r²SCAN linear response, Monte Carlo predicts that NiAs-type MnSe has a Néel temperature by linear response of 480 K. In the lab, MnSe (Fm-3m) shows a Néel temperature of 130 K (roughly, in a sample partly turned to the NiAs type, by neutron diffraction).